{"formula": "germanium carbide", "sg": "P3m1", "case": "-3% biaxial strain in the (0001) plane", "xc": "r2SCAN", "D(E) averaged from about 0.2 eV below to about 0.2 eV above EF [states/eV per atom]": 0.172}
{"formula": "PdCrSe4", "sg": "P2/m", "xc": "r2SCAN+rVV10", "ρ_calc [g cm⁻³]": 6.458, "⟨dNN⟩ [Å]": 2.499, "a [Å]": 5.266, "unit cell dimension b [Å]": 3.689, "cell parameter along the c axis [Å]": 6.277, "angle β between the conventional lattice vectors a and c [deg]": 90.05}
{"formula": "Co3Pt8", "sg": "C2/m", "xc": "SevenNet-l3i5 (machine-learned potential)", "remark": "without LO-TO splitting", "top zone-centre optical mode [cm⁻¹]": 223}
{"formula": "Mn3GeTe4", "sg": "I-42m", "case": "on the lattice of Cu3GeTe4", "xc": "PBEsol", "D(E) averaged from about 0.2 eV below to about 0.2 eV above EF [states/eV per atom]": 0.833, "spin polarisation of the electronic states near the Fermi level [%]": -66.01, "largest local magnetic moment (spin contribution) [μB]": 3.757}
{"formula": "xenon(II) fluoride", "sg": "I4/mmm", "case": "at 4 GPa", "xc": "r2SCAN+D3(BJ)", "calculated minimum direct band gap [eV]": 2.715}
{"formula": "SrHfTeO6", "sg": "P312", "xc": "PBE0", "calculated minimum direct band gap [eV]": 5.576}
{"formula": "Sr2Ag2Bi2Se3S3", "sg": "Pm", "xc": "r2SCAN", "a [Å]": 8.537, "unit cell dimension b [Å]": 4.159, "cell parameter along the c axis [Å]": 9.121, "ρ_calc [g cm⁻³]": 6.023, "⟨dNN⟩ [Å]": 2.779, "angle β between the conventional lattice vectors a and c [deg]": 103.5}
{"formula": "Hf2ZrTiO8", "sg": "P-42m", "case": "+1% biaxial strain in the (001) plane, other dimensions held", "xc": "PBEsol", "εs": 31.8}
{"formula": "orthorhombic antiperovskite Sr3SiO", "xc": "r2SCANh", "calculated band-gap energy [eV]": 0.98, "experiment": "optical gap 0.84 eV (from a Tauc plot for a direct gap, at room temperature, by diffuse reflectance, on a pressed powder)"}
{"formula": "Mn4Co8ZnIn3", "sg": "Pm-3m", "xc": "HISS", "D(E) averaged from about 0.4 eV below to about 0.4 eV above EF [states/eV per atom]": 0.260, "spin polarisation of the electronic states near the Fermi level [%]": -20.36, "largest local magnetic moment (spin contribution) [μB]": 4.083}
{"formula": "Cs4MgCdPb2", "sg": "C2/m", "xc": "r2SCAN", "shear modulus (VRH average) [GPa]": 4.68, "polycrystalline Young's modulus (Hill) [GPa]": 12.29, "Hill-averaged Poisson ratio": 0.312, "polycrystalline longitudinal elastic wave velocity vl [km s⁻¹]": 1.921, "polycrystalline transverse sound velocity [km s⁻¹]": 1.004}
{"formula": "MgSiCo2", "sg": "Fm-3m", "xc": "r2SCAN", "D(E) averaged from about 0.2 eV below to about 0.2 eV above EF [states/eV per atom]": 0.449, "⟨vF⟩ [10⁵ m/s]": 2.795, "shear modulus (VRH average) [GPa]": 110.7, "polycrystalline Young's modulus (Hill) [GPa]": 277.7, "c11 [GPa]": 313.9, "c12 [GPa]": 125.6}
{"formula": "CePt2Zn3", "sg": "P6/mmm", "xc": "PBEsol", "remark": "doubtful", "D(E) averaged from about 0.2 eV below to about 0.2 eV above EF [states/eV per atom]": 1.409, "largest local magnetic moment (spin contribution) [μB]": 0.467}
{"formula": "ZnY2SiN4", "sg": "I-42m", "xc": "PBEsol", "directional harmonic mean hole mass ⟨1/mh*⟩⁻¹ [m_0]": 1.346}
{"formula": "Bi2SbTe4", "sg": "Imma", "xc": "PBEsol", "formation energy per atom [eV per atom]": -0.12}
{"formula": "Mg4IrNiIn2", "sg": "P-6m2", "xc": "optB88-vdW", "D(E) averaged from about 0.2 eV below to about 0.2 eV above EF [states/eV per atom]": 0.549}
{"formula": "SrPb2SnTe3S", "sg": "Pm", "case": "-2% uniaxial strain along [100]", "xc": "PBEsol", "remark": "doubtful", "conduction-band effective mass [m_0]": 0.20}
{"formula": "AlSiO3", "sg": "P-31m", "case": "+2% uniaxial strain along [1-100], other dimensions held", "xc": "TASK", "remark": "doubtful", "conduction-band effective mass [m_0]": 1.21}
{"formula": "copper(II) aluminate", "sg": "Fd-3m", "case": "+0.5% uniaxial strain along [001]", "xc": "PBEsol", "magnetic moment [μ_B/atom]": 0.14}
{"formula": "Sr2Pt4AgAs3", "sg": "P-4m2", "xc": "N12", "remark": "doubtful", "D(E) averaged from about 0.2 eV below to about 0.2 eV above EF [states/eV per atom]": 0.481}
{"formula": "MnAg3", "sg": "P4/mmm", "case": "+3.6% shear strain between [110] and [001]", "xc": "AM05", "calculated band-gap energy [eV]": 0.00}
{"formula": "W2CrMn", "sg": "Fm-3m", "case": "on the lattice of Nb2CrMn", "xc": "PBEsol", "magnetic moment [μ_B/atom]": 0.05}
{"formula": "Ti2V6C4AsP3", "sg": "Cm", "xc": "PBEsol+DMFT", "maximum long-time d-shell magnetic moment in the paramagnetic phase [μB]": 0.141, "maximum instantaneous local moment of a d shell [μB]": 1.779, "quasiparticle mass enhancement factor m*/mb": 1.175}
{"formula": "Mg2Sc2Pt3", "sg": "R-3m", "case": "+1.5% biaxial strain in the (0001) plane", "xc": "SCAN+rVV10", "D(E) averaged from about 0.2 eV below to about 0.2 eV above EF [states/eV per atom]": 0.534, "energy difference ΔE with respect to the unstrained lattice [meV atom⁻¹]": 5.059, "average in-plane stress (σxx + σyy)/2 (tensile > 0) [GPa]": 3.264}